DFT results

Au₅Mg₂P₂ (P4/mmm) (lattice fixed to that of Mg₂Pd₅P₂) was studied in vdW-DF3-opt2, where its calculated bandgap energy equals 0.00 eV.
Within DFT-r2SCAN, AgPd₅ (P4/mmm) is found to have a calculated bandgap energy of 0.00 eV.
Within vdW-DF2, In₂Ba₃O₆ (I4/mmm) is found to have a calculated bandgap energy of 0.66 eV. As measured, it has a band gap of 2.8 eV (tetragonal, powder).
Within DFT-PBEsol, Ta2Fe3Ni (R-3m) (spins parallel) is found to have a calculated bandgap energy of 0.00 eV.
Within DFT-HSE06, Au₂TlPO₄ (I4̄2m) (lattice fixed to that of KAu₂PO₄) is found to have a calculated bandgap energy of 1.71 eV.
Ga₂CuMg₆ (P6̄2m) was studied in HISS, where its calculated bandgap energy equals 0.00 eV.
Within r2SCAN+rVV10, PtSn₂TiS₈ (Cm) (2 GPa) is found to have a calculated bandgap energy of 0.00 eV.
Within LAK, PdMoS₄ (P2₁/c) (lattice fixed to that of MoPdSe₄) is found to have a calculated bandgap energy of 0.00 eV.
Within WC, SrCaAg2AsP (P-3m1) (+3% biaxial strain in the (0001) plane) is found to have a calculated bandgap energy of 0.00 eV.
Within MN12-SX, Al2NP (Pmma) is found to have a calculated bandgap energy of 1.34 eV.
An isolated sheet of SnS₂ was studied in HSE06@PBE, where its calculated bandgap energy equals 2.44 eV.
Within DFT-HSE06, Ni₅Zn (Cmmm) (uniaxial [100] strain of -1.5%) is found to have a calculated bandgap energy of 0.00 eV.
NbAu6Zn (P4/mmm) was studied in DFT-HSE06, where its calculated bandgap energy equals 0.00 eV.
PtTbC₂ (Amm2) (uniaxial [100] strain of +2%) was studied in DFT-r2SCAN, where its calculated bandgap energy equals 0.00 eV.
ordered Bi₂Se₀.₅S₀.₅Te₂ (Pm) was studied in HSE06+D3, where its calculated bandgap energy equals 0.98 eV.
Si2CN4 (Aea2) (+1% uniaxial strain along [010], other dimensions held) was studied in DFT-HSE06, where its calculated bandgap energy equals 5.77 eV.
GeSe₂ (I4̄2d) (8 GPa) was studied in PBEsol+D3(BJ)-ATM, where its calculated bandgap energy equals 0.00 eV. In the lab, GeSe2 (amorphous) at ambient pressure shows an optical gap of 2.24 eV (298 K, approximate).
BaGe3Te4 (Pm) (+0.75% biaxial strain in the (100) plane) was studied in B3LYP, where its calculated bandgap energy equals 1.42 eV.
Within DFT-r2SCAN, MoCu₆O₈ (Pm3̄) (uniaxial [110] strain of -2.4%) is found to have a calculated bandgap energy of 0.00 eV.
Mg3GaN3 (P63/mmc) was studied in DFT-HSE06, where its calculated bandgap energy equals 1.22 eV.
CdPb₂NSb (P4/mmm) was studied in DFT (LDA), where its calculated bandgap energy equals 0.00 eV.
Within DFT-r2SCAN, an isolated sheet of AgF is found to have a calculated bandgap energy of 0.30 eV.
Within DFT-HSE06, SrZrO3 (R3c) (on the lattice of SrTiO3) is found to have a calculated bandgap energy of 5.93 eV.
Within M06-SX, BiInCuNi₃ (P3m1) is found to have a calculated bandgap energy of 0.00 eV.